[GGA-PBEsol] Hg7Se5Te2 (space group R3m, rhombohedral): C44 = 12.06 GPa, Poisson's ratio (Hill) = 0.369, longitudinal wave speed cL in a polycrystal = 2.880 km s⁻¹, aggregate shear-wave velocity VS = 1.314 km s⁻¹, θD from elastic constants = 141.2 K
[CHGNet 0.3.0 (machine-learned potential)] Na2Fe2OTe2 (space group I4/mmm, tetragonal): C44 = 5.97 GPa, Poisson's ratio (Hill) = 0.367, longitudinal wave speed cL in a polycrystal = 3.454 km s⁻¹, aggregate shear-wave velocity VS = 1.583 km s⁻¹, θD from elastic constants = 193.3 K
[SevenNet-0 (machine-learned potential)] Nb2IrCu (space group P4/mmm, tetragonal) (remark: doubtful: it relaxed to a cell whose proportions differ from the given one's by over 8%): C44 = 65.24 GPa, Poisson's ratio (Hill) = 0.416, longitudinal wave speed cL in a polycrystal = 3.619 km s⁻¹, aggregate shear-wave velocity VS = 1.369 km s⁻¹, θD from elastic constants = 184.8 K
[SevenNet-0 (machine-learned potential)] InAl2NAs2 (space group I-4m2, tetragonal): C44 = 7.49 GPa, Poisson's ratio (Hill) = 0.420, estimated Vickers hardness (empirical correlation) = 2.107 GPa, longitudinal wave speed cL in a polycrystal = 4.612 km s⁻¹, aggregate shear-wave velocity VS = 1.715 km s⁻¹, θD from elastic constants = 215.7 K
[PET-OMAD-S (machine-learned potential)] CdAlAsS (space group R3m, rhombohedral): C44 = 22.04 GPa, Poisson's ratio (Hill) = 0.321, longitudinal wave speed cL in a polycrystal = 4.752 km s⁻¹, aggregate shear-wave velocity VS = 2.439 km s⁻¹, θD from elastic constants = 283.8 K
[GGA-PBEsol] palladium: C44 = 77.11 GPa, Poisson's ratio (Hill) = 0.379, longitudinal wave speed cL in a polycrystal = 4.782 km s⁻¹, aggregate shear-wave velocity VS = 2.108 km s⁻¹, θD from elastic constants = 289.6 K; vs experiment: C44 71.2 GPa (single crystal), Poisson's ratio 0.374, longitudinal speed of sound 4540 m/s (fcc, 293 K), transverse speed of sound 1.958 km/s (298 K, quasi-isotropic), Debye temperature 275 K (fcc, 298 K, calorimetric)
[MACE-MPA-0 (machine-learned potential)] NaAgC2 (space group P4/mmm, tetragonal): C44 = 5.42 GPa, Poisson's ratio (Hill) = 0.292
[MACE-MPA-0 (machine-learned potential)] Cr4Ga (space group I4/m, tetragonal): C44 = 114.7 GPa, Poisson's ratio (Hill) = 0.229, longitudinal wave speed cL in a polycrystal = 6.482 km s⁻¹, aggregate shear-wave velocity VS = 3.844 km s⁻¹, θD from elastic constants = 548.2 K